Task: estimate the v2-sregTM result for FePd2Rh (I-4m2, no. 119).
Answer: electronic density of states near the Fermi level (within about 0.2 eV) 1.166 states/eV per atom, mean Fermi velocity ⟨vF⟩ 2.619 10⁵ m/s, spin polarization near the Fermi level -3.57 % and maximum site-projected spin moment 3.160 Bohr magnetons

Task: estimate the BLYP result for Ba2HfTaO6 (P4/mmm, no. 123) (biaxial ε∥ = +1%, (110) plane).
Answer: electronic density of states near the Fermi level (within about 0.2 eV) 0.242 states/eV per atom

Q: What does rMS-RPBEl give for Ni3RhPt2 (P3m1) (remark: doubtful: it includes the strain energy of another functional's geometry)?
A: The heat of formation is 0.1 eV atom⁻¹.

Q: What does DFT-PBEsol give for OsAl2B2 (P4/mbm)?
A: The heat of formation is -0.2 eV atom⁻¹.

Task: estimate the DFT-r2SCAN result for ordered Ba0.5Sr0.5LiP (P-3m1, no. 164).
Answer: mh* (harmonic average over directions) 0.345 m_e

Q: What does rev-vdW-DF2 give for CsLiIrCl6 (P312)?
A: The electronic density of states near the Fermi level (within about 0.2 eV) is 0.758 states/eV per atom, the spin polarization near the Fermi level is -76.42 % and the maximum site-projected spin moment is 0.597 Bohr magnetons.

Q: What does MACE-MPA-0 (machine-learned potential) give for Bi2PbO5 (Cmc21)?
A: The heat of formation is -1.2 eV atom⁻¹.

Task: estimate the DFT-r2SCAN result for HoNi3B2 (P6/mmm) (remark: not the ground state).
Answer: spin polarization near the Fermi level -61.12 % and maximum site-projected spin moment 3.636 Bohr magnetons

Task: estimate the DFT-r2SCAN result for yttrium sulfide (P-3m1, no. 164).
Answer: V/N 24 Å3/atom
In the lab, Y2S3 (P21/m) shows a volume of 23.57 Å³/atom (293 K, diffraction).

Task: estimate the r2SCAN+D3(BJ) result for ordered WS1.5Se0.5 (R3m, no. 160) (biaxial ε∥ = -3.6%, (0001) plane).
Answer: strain energy Es 47.30 meV per atom and avg. in-plane stress (+ = tension) -11.97 GPa

Q: What does SOGGA give for KBaSb (F-43m, no. 216)?
A: The Hill-averaged Poisson ratio is 0.301, the longitudinal sound velocity vl (polycrystalline) is 3.026 km s⁻¹, the transverse elastic wave velocity in the polycrystal is 1.614 km s⁻¹ and the θD from the mean sound velocity is 151.3 K.

Task: estimate the LDA (VWN) result for LuOH (F-43m, no. 216).
Answer: mh* (harmonic average over directions) 1.640 m_e

Q: What does DFT-PBEsol give for SnSiSe (P4/nmm, no. 129)?
A: The electronic density of states near the Fermi level (within about 0.2 eV) is 0.286 states/eV per atom.

Task: estimate the DFT-r2SCAN result for ordered Ga0.375Al0.625P0.875As0.125 (R3m, no. 160).
Answer: V/N 21 Å3/atom

Q: What does TASK give for Fe5Al (C2/m) (no spin)?
A: The electronic density of states near the Fermi level (within about 0.2 eV) is 1.513 states/eV per atom.

Task: estimate the vdW-DF3-opt2 result for GaBAs2 (R3m, no. 160).
Answer: V/N 18 Å3/atom